| formula | symmetry | measured | method | result |
|---|---|---|---|---|
| potassium silver indium selenide (K<sub>2</sub>AgIn<sub>3</sub>Se<sub>6</sub>) | C2/c, monoclinic | - | vdW-DF2 | lattice constant a 12.171 Å; lattice constant b 12.156 Å; lattice constant c 21.991 Å; cell angle β 98.36 degrees |
| witherite (BaCO3) | Pnma | a = 6.434, b = 5.315, c = 8.904 Å (diffraction, on the paper's own axes) | LAK | lattice constant a 6.450 Å; lattice constant b 5.358 Å; lattice constant c 8.977 Å |
| bismuth manganese oxide (BiMn<sub>2</sub>O<sub>5</sub>) | Pbam, orthorhombic | a = 7.53, b = 8.528, c = 5.754 Å (orthorhombic Pbam, phase P1 (magnetic ground state), 10 K, synchrotron powder XRD, on the paper's own axes) | B3LYP | lattice constant a 7.725 Å; lattice constant b 8.573 Å; lattice constant c 5.782 Å |
| chalcopyrite copper thiogallate | - | a = 5.347, c = 10.474 Å (chalcopyrite, 298 K) | revPBE+D3 | lattice constant a 5.279 Å; lattice constant c 10.443 Å |
| CaCu5-type lanthanum pentanickel | - | a = 5.017, c = 3.987 Å (quoted from Buschow and van Mal) | BEEF-vdW | lattice constant a 5.040 Å; lattice constant c 4.020 Å |
| barium manganese tetrafluoride | Cmc2<sub>1</sub>, orthorhombic | a = 4.219, b = 15.098, c = 6.001 Å (245 K, diffraction, on the paper's own axes) | SCAN | lattice constant a 4.232 Å; lattice constant b 14.961 Å; lattice constant c 5.935 Å |
| erbium monosilicide | Cmcm, orthorhombic | a = 4.19, b = 10.35, c = 3.78 Å (diffraction, on the paper's own axes) | r2SCAN meta-GGA | lattice constant a 4.220 Å; lattice constant b 10.403 Å; lattice constant c 3.794 Å |
| α-thorium dicarbide | - | a = 6.691, b = 4.231, c = 6.744 Å (monoclinic C2/c, powder, on the paper's own axes) | OFR2 | lattice constant a 6.683 Å; lattice constant b 4.228 Å; lattice constant c 6.689 Å; cell angle β 103.63 degrees |
| Cu12Sb4S13 | I-43m | a = 10.34 Å (tetrahedrite) | HSE06+D3 | lattice constant a 10.194 Å |
| Rb<sub>3</sub>Sb<sub>2</sub>Br<sub>9</sub> | P-3m1, trigonal | a = 7.939, c = 9.718 Å (diffraction) | r2SCAN+D3 | lattice constant a 7.766 Å; lattice constant c 9.624 Å |
| NaCl-type ytterbium(II) selenide | - | a = 5.932 Å (diffraction) | HSE06+D3 | lattice constant a 5.832 Å |
| La-Rh compound LaRh | Cmcm, orthorhombic | - | r2SCAN meta-GGA | lattice constant a 3.972 Å; lattice constant b 11.518 Å; lattice constant c 4.130 Å |
| β-cadmium tellurite | - | a = 7.458, b = 14.522, c = 11.046 Å (293 K, diffraction, on the paper's own axes) | r2SCAN+rVV10 | lattice constant a 7.396 Å; lattice constant b 14.485 Å; lattice constant c 11.010 Å |
| rock-salt LaP | Fm-3m | a = 6.01 Å (rock-salt) | LAK | lattice constant a 6.134 Å |
| boron subphosphide | R-3m, rhombohedral | a = 5.984, c = 11.85 Å (rhombohedral, hexagonal axes) | RPBE | lattice constant a 6.026 Å; lattice constant c 11.932 Å |
| indium trihydroxide | R-3, rhombohedral | - | optB88-vdW | lattice constant a 11.380 Å; lattice constant c 6.892 Å |
| Cs2AgBiCl6 double perovskite | Fm-3m | a = 10.775 Å (powder X-ray diffraction at room temperature) | revPBE | lattice constant a 11.199 Å |
| tetradymite-type Sb<sub>2</sub>Te<sub>2</sub>Se | - | a = 4.188, c = 29.937 Å (tetradymite type) | vdW-DF-cx | lattice constant a 4.200 Å; lattice constant c 29.526 Å |
| Co2B | I4/mcm | a = 5.01, c = 4.21 Å (CuAl2 type (C16)) | PBE0 | lattice constant a 4.908 Å; lattice constant c 4.310 Å |
| 1:2 ordered perovskite barium magnesium tantalum oxide | - | a = 5.782, c = 7.067 Å (trigonal) | optB86b-vdW | lattice constant a 5.780 Å; lattice constant c 7.103 Å |
| Ni3Ti-type ZrPd<sub>3</sub> | - | a = 5.623, c = 9.254 Å (TiNi3 type) | r2SCAN+rVV10 | lattice constant a 5.621 Å; lattice constant c 9.244 Å |
| skutterudite P12PrRu4 | - | a = 8.052 Å (filled skutterudite) | DFT (PBEsol) | lattice constant a 8.026 Å |
| Tl<sub>6</sub>SI<sub>4</sub> | P4/mnc, tetragonal | a = 9.176, c = 9.588 Å (293 K, diffraction) | r2SCAN meta-GGA | lattice constant a 9.335 Å; lattice constant c 9.795 Å |
| chalcopyrite silver thioaluminate | I-42d, tetragonal | a = 5.707, c = 10.28 Å (chalcopyrite, 298 K) | r2SCAN-L | lattice constant a 5.753 Å; lattice constant c 10.289 Å |
| chromium silicide (Cr<sub>5</sub>Si<sub>3</sub>) | I4/mcm, tetragonal | a = 9.17, c = 4.636 Å (tetragonal, X-ray diffraction) | DFT (PBEsol) | lattice constant a 8.988 Å; lattice constant c 4.532 Å |
| alpha-niobium hemicarbide | Pnma, orthorhombic | - | PBE+D3 | lattice constant a 10.865 Å; lattice constant b 3.071 Å; lattice constant c 4.939 Å |
| ZnCr2O4 | Fd-3m | a = 8.327 Å (spinel, X-ray diffraction) | r2SCAN0 | lattice constant a 8.286 Å |
| Y-caesium tin iodide | - | a = 10.35, b = 4.763, c = 17.684 Å (300 K, X-ray diffraction, on the paper's own axes) | RPBE | lattice constant a 11.721 Å; lattice constant b 4.945 Å; lattice constant c 18.457 Å |
| Zn4Si2O7(OH)2·H2O | Imm2 | a = 8.37, b = 10.722, c = 5.118 Å (orthorhombic hemimorphite, single crystal, single-crystal X-ray diffraction, on the paper's own axes) | revPBE+D3 | lattice constant a 8.466 Å; lattice constant b 10.823 Å; lattice constant c 5.124 Å |
| PbFeO(BO3) | Pnma | a = 7.009, b = 5.941, c = 8.334 Å (293 K, diffraction, on the paper's own axes) | optB88-vdW | lattice constant a 6.591 Å; lattice constant b 5.952 Å; lattice constant c 8.819 Å |
| orthorhombic GeS | Pnma | a = 10.44, b = 3.65, c = 4.3 Å (diffraction, on the paper's own axes) | DFT-LDA | lattice constant a 10.182 Å; lattice constant b 3.641 Å; lattice constant c 4.092 Å |
| scheelite lithium gadolinium tetrafluoride | - | - | revPBE+D3 | lattice constant a 5.254 Å; lattice constant c 11.046 Å |